Calculated properties

crystal & symmetry & system & method & volume per atom [Å³ per atom] & expt. \\
\hline
In3BN2P2 & No. 156 & - & PET-OMAD-S (machine-learned potential) & 16.8 & - \\
Pb2CdZnSe4 & No. 6 & - & r2SCAN & 31.6 & - \\
ScPt6Ag & No. 123 & (001)-plane biaxial strain: -0.8% & r2SCAN-L & 16.0 & - \\
LiScTaCoCu2Al3 & No. 6 & (001)-plane biaxial strain: -1.6% & PET-MAD-S 1.6 (machine-learned potential) & 14.8 & - \\
Y4HfAu5 & No. 123 & - & r2SCAN & 22.3 & - \\
ilmenite-type CaSnO3 & - & (0001)-plane biaxial strain: -3% & rigid-ion Morse (force field) & 12.9 & unstrained CaSnO3 (R-3): volume = 13.29 Å³/atom (diffraction) \\
hexagonal Laves phase Mn2Co3Ge & P63/mmc & -0.5% biaxial strain in the (11-20) plane & PBEsol & 11.8 & - \\
Lu3ScSb4 & Pm-3m & -3% uniaxial strain along [111] & PBEsol & 26.2 & - \\